DFT results

* Cd3Zn3S5Se (space group P3m1), +3% uniaxial strain parallel to [11-20]: HSE06@PBE calculated smallest direct gap 2.130 eV
* CuAu2TeS3I (space group Cm): PBE calculated smallest direct gap 0.716 eV
* ZnSO4 (space group F-43m): HSE06@PBE calculated smallest direct gap 6.205 eV
* SrPbTiSnO6 (space group P4mm): PBEsol calculated smallest direct gap 2.609 eV
* CdTeMoO6, 2D slab: r²SCAN+rVV10 calculated smallest direct gap 3.679 eV
* lanthanum yttrium aluminum oxide LaYAl2O6 (space group R32), +2.4% isotropic strain within the (0001) plane: PBE calculated smallest direct gap 4.504 eV
* tungsten sulfide WS2, 2D slab, in-plane εxx = εyy = +2%: HSE06@PBE calculated smallest direct gap 2.050 eV
* Cu2WS2Se2 (space group Fmm2), under 2 GPa pressure: PBE calculated smallest direct gap 1.300 eV
* orthorhombic MgGeN2 (space group Pna21), +1.5% uniaxial strain parallel to [001]: HSE06@PBE calculated smallest direct gap 4.070 eV [experimental value: MgGeN2 (Pna21): band gap = 4.28 eV (film, optical transmittance)]
* cubic perovskite KMgF3 (space group Pm-3m): GW (G0W0@LDA) calculated smallest direct gap 11.60 eV
* indium gallium aluminum sulfide In2GaAlS6 (space group Cm): HSE06@PBE calculated smallest direct gap 2.573 eV
* W3MoS6Se2 (space group Imm2), +2% isotropic strain within the (010) plane: GFN1-xTB (tight binding) calculated smallest direct gap 0.928 eV
* lead tin titanium oxide Pb2SnTiO6 (space group P4/mmm): rSCAN calculated smallest direct gap 2.163 eV
* nitratine (NaNO3) (space group R-3c), -2.4% isotropic strain within the (0001) plane: PBEsol calculated smallest direct gap 3.324 eV
* magnesium cadmium chloride MgCdCl4, 2D slab: PBE+D3(BJ) calculated smallest direct gap 4.183 eV
* GeSi3 (space group R3m), +1.2% uniaxial strain parallel to [0001]: PBE calculated smallest direct gap 1.220 eV
* gallium aluminum nitride Ga5AlN6 (space group P3m1), -2.4% isotropic strain within the (0001) plane: vdW-DF-cx calculated smallest direct gap 2.214 eV
* SiGe (space group P-3m1), +1.2% isotropic strain within the (0001) plane: GW (G0W0@PBE) (remark: doubtful: the step to a band edge, which was taken from another method's bands, may not hold here) calculated smallest direct gap 0.694 eV
* LaH2F (space group P6/mmm), under uniaxial strain of +1.6% in the [11-20] direction, other dimensions fixed: HSE06@PBE calculated smallest direct gap 3.192 eV
* 2H-SiC (space group P63mc): GW (G0W0@PBE) calculated smallest direct gap 4.996 eV [experimental value: SiC (cubic, F-43m): smallest direct gap = 6.0 eV (300 K)]
* GeSb2S2Te2 (space group R3m), +3% isotropic strain within the (0001) plane: HSE06 calculated smallest direct gap 0.737 eV
* sodium iodide NaI (space group Fm-3m), -3% uniaxial strain parallel to [111]: GW (G0W0@LDA) calculated smallest direct gap 5.519 eV [experimental value: unstrained NaI (rock salt, Fm-3m): band gap = 5.9 eV (mostly low-temperature values)]
* Sc3InGa2N6 (space group P3m1), -3.6% biaxial strain in the (0001) plane: r²SCAN+rVV10+SOC calculated smallest direct gap 1.650 eV
* Al4PAs2Sb (space group Pmm2), +2.4% uniaxial strain parallel to [100]: PBE+D4 calculated smallest direct gap 0.893 eV